TiWC (No. 156) by PBEsol => bulk elastic modulus 257 GPa
Sn2ScTaO6 (No. 123) by PBE => volume 14 Å^3/atom
FeVO4 (No. 63), strained +0.75% in shear between [010] and [001] by PBEsol => max. atomic spin moment m_s 3.847 μB, strain energy 0.130 meV atom⁻¹, shear stress component 0.470 GPa; vs experimental value: unstrained FeVO4 (P-1): ordered moment 4.51 μB (for Fe, the largest of three sites, along the ellipse's major axis, at 2 K, by neutron diffraction)
TiMo3N4 (No. 164) by PBE => volume 10 Å^3/atom
GeSc4Te7 (P-3m1) by optB88-vdW => bulk elastic modulus 42 GPa
InBNAs (No. 160), lattice fixed to that of GaBNAs by PET-MAD-S 1.6 (machine-learned potential) => frequency of the lowest Γ-point optical mode (negative values denote imaginary frequencies) 93.24 cm⁻¹
AgIn (No. 123), optimized from a Cmmm geometry by PBEsol => formation enthalpy 0.0 eV/atom
Sb (No. 221) by MACE-MPA-0 (machine-learned potential) => volume 30 Å^3/atom; vs experimental value: volume 31.55 Å³/atom (diffraction)